First-principles data

Formula  Symmetry  Case  Theory  Remark  Result  lab value
MgSO4  I-4  -1% uniaxial strain along [001]  PET-OMat-S (machine-learned potential)  -  elastic strain energy 0.104 meV/atom; longitudinal stress in uniaxial tension (+) or compression (−) -0.182 GPa  -
AgPtC₄N₄  Cmcm, orthorhombic  -  r²SCAN+rVV10  -  density of states within about 0.4 eV of the Fermi energy 0.283 states/eV per atom  -
InZnSc₂  P4/mmm, tetragonal  -  PBEsol  -  density of states within about 0.4 eV of the Fermi energy 0.689 states/eV per atom  -
Sn₃InLu₂O₆  C2/m, monoclinic  -  PBEsol  -  average volume per atom 16.2 Å³/atom  -
K2ScSbTe2S2  P2/m  -  HLE17  -  electron effective mass 0.50 m_e  -
SrRbH₂F  P4/mmm, tetragonal  -  PET-MAD-S 1.6 (machine-learned potential)  -  c44 12.23 GPa; VRH Poisson's ratio 0.225; polycrystalline longitudinal sound velocity 4.066 km s⁻¹; transverse elastic wave velocity in the polycrystal 2.422 km s⁻¹; θ_D from the mean sound velocity 286.1 K  -
Pd₃V  Pm3̄m, cubic  -  MEAM (force field)  not the ground state  VRH shear modulus G 64.38 GPa; E_VRH 176.1 GPa; c11 271.2 GPa; c12 196.4 GPa; c44 92.62 GPa; VRH Poisson's ratio 0.367  Pd3V (I4/mmm): shear modulus = 75.5 GPa (ultrasonic sound velocities at 10 MHz)
ZnMgO₂  P6̄m2, hexagonal  -  PET-OMat-S (machine-learned potential)  -  mean κ_lat (T = 300 K) 23.76 W/(m K); in-plane (⊥ c) lattice thermal conductivity at 300 K 19.25 W/(m K); c-axis lattice thermal conductivity at 300 K 32.78 W/(m K); lattice thermal conductivity (κ_xx + κ_yy + κ_zz)/3 at 300 K with one isotope per element 24.56 W/(m K)  -
RbCsH₄N₂  Pm, monoclinic  -  PBEsol  -  average volume per atom 16.0 Å³/atom  -
RhNiMo₂  Pmm2, orthorhombic  -  HSE06  doubtful: it includes the strain energy of another functional's geometry  ΔH_f -0.04 eV/atom  -
Bi₂Sc₆SbS₃  C2/m, monoclinic  +1.6% uniaxial strain along [010]  HISS  -  average volume per atom 21.6 Å³/atom  -
perfluoroethylene (C₂F₄)  P2₁/c, monoclinic  -  LDA  -  min. optical phonon freq. at Γ (imag. as negative) 66.56 cm⁻¹  -
scheelite-type CaMoO4  I41/a  +3% uniaxial strain along [110]  r²SCAN0  -  calculated VBM–CBM gap 6.07 eV  unstrained CaMoO4 (tetragonal scheelite, I41/a): band gap = 3.79 eV (powder, UV-vis diffuse reflectance)
PtZnC4N4  P42/mcm  -  PBEsol  -  min. optical phonon freq. at Γ (imag. as negative) 38.36 cm⁻¹; average high-frequency dielectric constant 2.781; long-wavelength refractive index n_∞ averaged over polarisation directions 1.668; birefringence Δn (n_e − n_o) 0.130  -
HgZnSe₂  Cmmm, orthorhombic  -  LDA  -  ΔH_f -0.37 eV/atom  -
CuZr₆Si₂  P6̄2m, hexagonal  -  PBEsol  without LO-TO splitting  ω_max(Γ) 319 cm⁻¹  -